DFT results

When Ga2Cu2Pt9Mn6 in P4mm, No. 99 is calculated with r2SCAN, the largest atomic moment is 4.05 μB, the magnetisation is 0.00 T, the size of the spin polarisation at Fermi level is 0.0 % and the lead of parallel spins over the best other order is -173 meV per magnetic atom. We ran r2SCAN on ZrScEuLaO6 in Pc, No. 7 and found that its calculated least direct gap is 0.62 eV. When Zr5SnBi2 in C2/m is calculated with PBE, the formation energy is -0.42 eV per atom. When AgSrLiTe2 in Pnma, No. 62 is calculated with r2SCAN+rVV10, the volume is 27.6 Å³ per atom. We ran r2SCAN+U on Fe2TlNa3O6 in C2/m, No. 12 and found that its largest atomic moment is 4.04 μB, its magnetisation is 0.00 T and its lead of parallel spins over the best other order is -1 meV per magnetic atom. In experiments on FeZrCl6 (P-31c), the volume is 25.20 Å³/atom (diffraction). When FeZrCl6 in P-31c is calculated with r2SCAN+rVV10, the volume is 24.5 Å³ per atom. When Ca2CoFeO6 in P21/c is calculated with r2SCAN+U, the lead of parallel spins over the best other order is 16.5 meV per magnetic atom. We ran r2SCAN+rVV10 on vanadium dioxyfluoride (VO2F) in Cmcm, No. 63 and found that its formation energy is -2.63 eV per atom. We ran r2SCANh on Li6SbAs in I41/amd and found that its volume is 15.9 Å³ per atom. We ran r2SCAN on GaRbS3 in P21/c, No. 14 and found that its net magnetic moment is 0.00 μB per atom. When Lu3Ga3Al2O12 in Ia-3d is calculated with HSE06, the net magnetic moment is 0.00 μB per atom. When OsBaCs2O6 in Fm-3m, No. 225 is calculated with r2SCAN, the electronic permittivity by r2SCAN is 4.09. When CdY2O2Cl4 in P21/m, No. 11 is calculated with r2SCAN, the formation energy is -2.72 eV per atom. We ran r2SCAN+rVV10 on CrScN2 in Fd-3m, No. 227 and found that its volume is 9.9 Å³ per atom. When VCrFeO7 in C2/m, No. 12 is calculated with r2SCAN+U (remark: the magnetic order is undecided), the largest atomic moment is 3.94 μB, the magnetisation is 0.00 T and the lead of parallel spins over the best other order is -27 meV per magnetic atom. We ran r2SCAN on V2CsO5 in P21/m, No. 11 and found that its shear modulus is 19 GPa and its Young's modulus is 49 GPa.